{"compound": "Na2In2S3Te", "space_group": "C2", "method": "hybrid DFT (HSE06)", "theoretical minimum direct band gap [eV]": 2.753}
{"compound": "SrLa2S2F4", "space_group": "I4/mmm", "system": "-1% biaxial strain in the (001) plane", "method": "evGW@r2SCAN", "theoretical minimum direct band gap [eV]": 4.265}
{"compound": "ScRbTe₂", "space_group": "P3̄m1", "method": "hybrid DFT (HSE06)", "theoretical minimum direct band gap [eV]": 1.988}
{"compound": "ordered In₀.₂₅Al₀.₅Ga₀.₂₅As₀.₅Sb₀.₅", "space_group": "Pm", "system": "(010)-plane biaxial strain: -1.5%", "method": "DFT (PBEsol)", "theoretical minimum direct band gap [eV]": 0.179}
{"compound": "AlNaP₂Se₃S₃", "space_group": "P1", "method": "M08-SO", "theoretical minimum direct band gap [eV]": 5.673}
{"compound": "In₂O₃", "space_group": "Pbcn", "system": "(001)-plane biaxial strain: +3%", "experiment": "unstrained In2O3 (Ia-3): band gap = 2.6 eV", "method": "hybrid DFT (HSE06)", "theoretical minimum direct band gap [eV]": 2.228}
{"compound": "MgCdZn2Te4", "space_group": "R3m", "method": "DSH", "theoretical minimum direct band gap [eV]": 2.275}
{"compound": "CdK₄P₂", "space_group": "R3̄m", "method": "hybrid DFT (HSE06)", "theoretical minimum direct band gap [eV]": 1.588}
{"compound": "BiSbSeTe₂", "space_group": "R3̄m", "method": "hybrid DFT (HSE06)", "theoretical minimum direct band gap [eV]": 0.497, "harmonic average of the effective mass of holes over crystal directions [mₑ]": 0.150}
{"compound": "CsBeAs", "space_group": "C2/m", "method": "DD-RSH-CAM+SOC", "theoretical minimum direct band gap [eV]": 2.783}
{"compound": "wolframite-type MgMoO4", "space_group": "P2/c", "experiment": "MgMoO4 (C2/m): band gap = 4.97 eV (single crystal, optical absorption edge)", "method": "hybrid DFT (HSE06)", "theoretical minimum direct band gap [eV]": 4.102}
{"compound": "ordered AlP₀.₈Sb₀.₂", "space_group": "R3m", "system": "+1% biaxial strain in (0001), no Poisson relaxation", "method": "HSEsol", "theoretical minimum direct band gap [eV]": 1.311}